DFT results

formula; symmetry; system; expt.; functional; remark; result
Ga5NAs3Sb; No. 8; in the unit cell of In5NAs3Sb; -; DFT (r2SCAN); doubtful: a control may not isolate what it is meant to, or may not be quite as described; density of states within about 0.2 eV of the Fermi level 0.161 states/eV per atom
PbNiPt2O6; Cmmm; -; -; PBEsol+DMFT; -; "largest lasting moment of a d shell in the paramagnet 1.773 μB; largest instantaneous moment of a d shell 1.857 μB"
2H-WTe2; P63/mmc; -; -; HLE17; -; median energy of the optical transitions 3.185 eV
manganese iron rhodium germanide (MnFeRhGe); No. 216; under biaxial strain of -2.4% in the (111) plane; -; hybrid DFT (HSE06); -; calculated band gap 0.00 eV
InAl5P2As4; No. 8; in the unit cell of InAl5P2Sb4; -; DFT (r2SCAN); -; "mean distance to the nearest neighbour 2.563 Å; mean distance from the As site to its 4 nearest neighbours 2.620 Å"
barium erbium niobate; No. 225; -; -; r²SCAN+SOC; -; calculated band gap 0.44 eV
HgCoC4N4Se4; No. 82; -; -; DFT-PBEsol; doubtful; mean electron effective mass 2.35 m_e
C5H5BrNO4Re; No. 2; external pressure of 3 GPa; -; r²SCAN+D3(BJ); without LO-TO splitting; highest zone-center phonon frequency 3368 cm-1
Hf4O4TeS3; No. 38; -; -; r²SCAN+D3(BJ); -; formation energy -2.73 eV/atom
LaSb2O4Cl; No. 123; -; -; MACE-MPA-0 (machine-learned potential); -; formation energy -2.12 eV/atom
copper lead hydride (CuPbH6); No. 166; -; -; DFT-PBEsol; -; volume 8.6 Å³/atom
intermetallic TaZnAl2; No. 139; -; -; hybrid DFT (HSE06); -; formation energy -0.23 eV/atom
intermetallic Pd2NiSn; No. 123; -; -; hybrid DFT (HSE06); -; calculated band gap 0.00 eV
intermetallic SrNiPb2; No. 63; external pressure of 4.5 GPa; -; DFT-PBEsol; -; density of states within about 0.2 eV of the Fermi level 0.554 states/eV per atom
intermetallic VWFe4; No. 216; -; -; DFT (r2SCAN); -; formation energy 0.11 eV/atom
barium osmium phosphide (Ba2OsP2); No. 139; external pressure of 3 GPa; -; PET-OMat-S (machine-learned potential); -; volume 29.5 Å³/atom
IrO2; Pa-3; at 10 GPa; IrO2 (P42/mnm) at ambient pressure: volume 10.68 Å³/atom (diffraction); PET-OMat-S (machine-learned potential); -; volume 9.7 Å³/atom
lanthanum lithium fluoride (LaLiF4); No. 123; -; -; DD-r²SCANH; -; calculated band gap 11.76 eV
Fe5Co3PtNi; P4mm; -1.5% uniaxial strain along [110]; -; DFT-PBEsol; -; volume 11.4 Å³/atom
NaAgI6; P-1; -; -; DFT-PBEsol; doubtful; hole mass (harmonic mean over directions) 0.254 m_e
intermetallic MnCr; No. 129; -; -; DFT (LDA); -; "density of states within about 0.2 eV of the Fermi level 1.286 states/eV per atom; mean Fermi velocity 2.478 10⁵ m/s"
Ca2H3Br; No. 164; uniaxial [0001] strain of +1.6%, laterally clamped; -; PET-OMat-S (machine-learned potential); -; "energy relative to the unstrained cell 1.058 meV/atom; uniaxial stress, positive in tension 1.413 GPa"
molybdenum chromium germanide (MoCr2Ge); No. 40; external pressure of 9 GPa; -; DFT-PBEsol; -; volume 12.3 Å³/atom
intermetallic TaRh2; No. 141; -; -; OFR2; doubtful: it includes the strain energy of another functional's geometry; energy relative to the Pnma structure -19.12 meV/atom